Calculated properties

formula & symmetry & system & measured & theory & remark & result \\
\hline
chalcopyrite ZnGeAs$_{2}$ & - & temperature: 300 & thermal conductivity = 11 W/(m K) (300 K) & r2SCAN+rVV10 & - & c-axis lattice thermal conductivity at room temperature from the Boltzmann transport equation with r2SCAN 21.20 W/m-K \\
Ag3TaTe4 & P-43m & temperature: 900, bands: hse06, carriers: electrons, doping: 19 & - & perturbation theory (r2SCAN) & - & electronic relative permittivity ε$_{el}$ provided to AMSET 6.7 \\
CaNi3O7 & R-3 & - & - & r2SCAN+U & - & shear modulus 50 GPa; E-modulus 130 GPa \\
Sc$_{4}$LiB$_{4}$O$_{2}$N & P$\bar{3}$m1, no. 164 & - & - & DFT (PBEsol) & - & incompressibility 160 GPa \\
K4AgAu & I422 & - & - & DFT (PBEsol) & - & density 3.49 g/cc; decomposition energy ΔE$_{d}$ (compound minus competing phases) 88 meV atom⁻¹; DOS at E$_{F}$ 0.41 per eV per atom \\
TlGe$_{2}$Te$_{3}$ & P$\bar{3}$1m, no. 162 & - & - & r2SCAN+rVV10 & - & enthalpy of formation -0.11 eV/atom \\
Nb$_{2}$CaO$_{6}$ & P$\bar{3}$, no. 147 & - & - & r2SCAN+U & - & shear modulus 52 GPa; E-modulus 134 GPa \\
Al$_{2}$Mo$_{2}$GeSi & P4mm, no. 99 & - & - & r2SCAN meta-GGA & - & enthalpy of formation -0.23 eV/atom \\
W$_{4}$B$_{4}$Se$_{11}$S & P$\bar{3}$m1, no. 164 & - & - & r2SCAN+rVV10 & - & density 7.46 g/cc; decomposition energy ΔE$_{d}$ (compound minus competing phases) 9 meV atom⁻¹; cohesion energy 5.06 eV/atom \\
tetragonal scheelite VBiO$_{4}$ & - & temperature: 900, bands: hse06, carriers: electrons, doping: 19 & - & AMSET without the carriers' screening of phonons (r2SCAN's bands fitted to HSE06's, with spin-orbit coupling) & - & n-type carrier mobility at 900 K computed with AMSET 1 cm²/(V s); electron mobility μ$_{e}$ at 900 K along the second-highest-mobility axis (AMSET) 1 cm²/(V s); ratio of POP to total scattering rate for electrons in the pristine crystal at T = 900 K 99 %; electron POP scattering rate at 900 K (undoped crystal) 792.0 per ps; AMSET-calculated mobility at 900 K for an electron concentration of 10¹⁹ cm⁻³ 1 cm²/(V s); electrical conductivity at an electron concentration of 10¹⁹ cm⁻³ and 900 K (AMSET) 1 S/cm \\
SnHgAg$_{2}$Te$_{2}$Se$_{2}$ & C2, no. 5 & (20$\bar{1}$) facet & - & r2SCAN+rVV10 & perhaps lowered by a distortion & γ$_{surf}$ 0.37 J m-2 \\
Sb$_{2}$Se$_{3}$ & P$\bar{3}$m1, no. 164 & - & Sb2Se3 (Pnma): formation enthalpy = -30.5 kcal/mol (298 K, high-temperature calorimetry) & r2SCAN+rVV10 & - & enthalpy of formation -0.27 eV/atom \\
ZnBe3Te4 & Pmn21 & - & - & r2SCAN with the gap of HSE06, with independent particles & - & largest principal refractive index at 633 nm 2.80 \\
La$_{3}$Si$_{6}$N$_{11}$ & P4bm, no. 100 & - & - & r2SCAN meta-GGA & - & enthalpy of formation -1.53 eV/atom \\
Be$_{2}$Ti$_{2}$C$_{3}$ & P6$_{3}$/mmc, no. 194 & (10$\bar{1}$0) facet & - & r2SCAN meta-GGA & - & γ$_{surf}$ 1.90 J m-2 \\
CdMg$_{2}$As$_{2}$ & I4$_{1}$/acd, no. 142 & - & - & HSE06 hybrid DFT & - & computed E$_{g}$^dir 1.49 eV \\
AlLiGeSi$_{6}$As$_{2}$ & P3m1, no. 156 & - & - & r2SCAN meta-GGA & - & incompressibility 63 GPa \\
Pd2Au3 & Cmcm & - & - & r2SCAN meta-GGA & - & enthalpy of formation -0.11 eV/atom \\
Mg$_{6}$LuKS$_{8}$ & R$\bar{3}$m, no. 166 & - & - & r2SCAN meta-GGA & - & computed band gap 3.19 eV \\
ScS & P6$_{3}$/mmc, no. 194 & - & ScS (Fm-3m): band gap = 0 eV (a metal, no gap) & r2SCAN meta-GGA & - & computed band gap 0.00 eV \\
AlSi8As & R3m & - & - & r2SCAN+rVV10 & - & net magnetic moment μ 0.00 μB/atom \\
AlMgON & I4$_{1}$md, no. 109 & - & - & r2SCANh & - & volume 8.8 Å3/atom \\
Si$_{5}$Se$_{6}$ & F$\bar{4}$3m, no. 216 & - & - & r2SCAN meta-GGA & - & enthalpy of formation -0.37 eV/atom \\
Cs$_{3}$SbTe$_{4}$ & Pnma, no. 62 & (001) facet & - & r2SCAN+rVV10 & - & VBM depth below vacuum 4.40 eV \\
WP & I4$_{1}$md, no. 109 & spin-orbit: if heavy & - & the bands' velocities (r2SCAN, with PBEsol's spin-orbit correction) & - & ω$_{p}$ (r2SCAN + SOC correction, if any) 5.04 eV \\
SiB2C4SOClF27 & P1 & (011) surface & - & r2SCAN+D4 & - & γ$_{surf}$ 0.07 J m-2 \\
Bi$_{3}$In$_{4}$Sb & P$\bar{4}$3m, no. 215 & - & - & r2SCAN+rVV10 & - & computed band gap 0.00 eV \\
Sn$_{2}$Zn$_{2}$As$_{3}$P & C2, no. 5 & - & - & strained cells' stresses (r2SCAN+rVV10) & - & longitudinal modulus used as AMSET input 118 GPa \\
Be5Te4S & I-4 & carriers: holes & - & PBEsol, with HSE06's band energies & - & μ$_{p}$ along the axis of maximum hole mobility, from full matrix elements 340 cm²/(V s); ab-plane hole mobility μ$_{h}$ for tetragonal, trigonal or hexagonal symmetry 340 cm²/(V s); hole mobility parallel to the c axis of a uniaxial crystal 290 cm²/(V s); μ(m*$_{DOS}$/m$_{0}$)^(3/2) for holes 120 cm²/(V s); hole momentum relaxation time 110 fs; thermopower magnitude at a hole density of 10¹⁸ cm⁻³ from the same model 370 uV/K \\
SiSe$_{2}$ & I$\bar{4}$2d, no. 122 & gap: HSE06, wavelength: 193, period: 100, width: 30, height: 150 & - & an index that was given by hand & with an index that was given by hand & pass-axis transmittance of the wire grid at 193 nm 28 %; index of refraction of the film at 193 nm 2.22; film extinction coefficient at 193 nm 1.17 \\
BiPbAsS & R3m, no. 160 & - & - & HSE06 hybrid DFT & without spin-orbit coupling & computed band gap 0.52 eV \\
Cs3WO3N & P212121 & - & - & r2SCAN meta-GGA & - & density 5.38 g/cc; decomposition energy ΔE$_{d}$ (compound minus competing phases) -64 meV atom⁻¹; cohesion energy 4.70 eV/atom \\